Ag2MnSiS4 (I-4) by r2SCAN → cell volume per atom 21.4 Å3/atom
Li2Ti3O6 (Fdd2) by r2SCAN+U → cell volume per atom 9.9 Å3/atom
TiFe6Al6 (Immm) by r2SCAN → cell volume per atom 13.4 Å3/atom
strontium gallate (P21/c) by r2SCANh → cell volume per atom 14.3 Å3/atom; vs experiment: volume = 14.42 Å³/atom (diffraction)
spinel cobalt chromite by r2SCAN → cell volume per atom 10.3 Å3/atom; vs experiment: volume = 10.34 Å³/atom (diffraction)
LaPd2O4 (I41/a) by r2SCAN → cell volume per atom 13.0 Å3/atom
triclinic zinc molybdate by HSE06 → cell volume per atom 14.6 Å3/atom; vs experiment: volume = 14.27 Å³/atom (diffraction)
Ta4BTe8 (Pbam) by r2SCAN+rVV10 → cell volume per atom 26.3 Å3/atom; vs experiment: volume = 25.30 Å³/atom (diffraction)
Sc3ZnC (Imma) by r2SCAN → cell volume per atom 17.9 Å3/atom
ordered Sr0.5Ca0.5Si2 (I-4m2) by r2SCAN → cell volume per atom 21.6 Å3/atom
ZrNb2H6 (Immm) by r2SCAN → cell volume per atom 8.3 Å3/atom
RbLiCdTe2 (I-4m2) by r2SCAN+rVV10 → cell volume per atom 31.7 Å3/atom
Sr5Si2Bi (I4/mcm) by r2SCAN+rVV10 → cell volume per atom 33.5 Å3/atom
Fe11Si5 (Pm-3m) by r2SCAN → cell volume per atom 10.6 Å3/atom
CuMg30MnO32 (P4/mmm) by r2SCAN+U → cell volume per atom 9.4 Å3/atom
cubic cadmium sulfide (F-43m) by r2SCAN+rVV10 → cell volume per atom 25.0 Å3/atom; vs experiment: volume = 24.81 Å³/atom (diffraction)
benitoite-type BaSnSi3O9 by r2SCAN → cell volume per atom 13.9 Å3/atom; vs experiment: volume = 13.77 Å³/atom (diffraction)
PdP2O6 (Pmna) by r2SCAN → cell volume per atom 13.6 Å3/atom; vs experiment: volume = 13.41 Å³/atom (diffraction)
LuScN2 (R-3m) by HSE06 → cell volume per atom 12.4 Å3/atom
MgZn2Te3 (Imm2) by r2SCAN → cell volume per atom 30.3 Å3/atom
Ti2VPd (Fm-3m) by r2SCAN → cell volume per atom 15.4 Å3/atom
Y6IrS5 (C2/m) by r2SCAN → cell volume per atom 22.0 Å3/atom
LiTl(CN)4 (P-43m) by HSE06 → cell volume per atom 23.7 Å3/atom
Ti2MoZn (P4/mmm) by r2SCAN+rVV10 → cell volume per atom 15.5 Å3/atom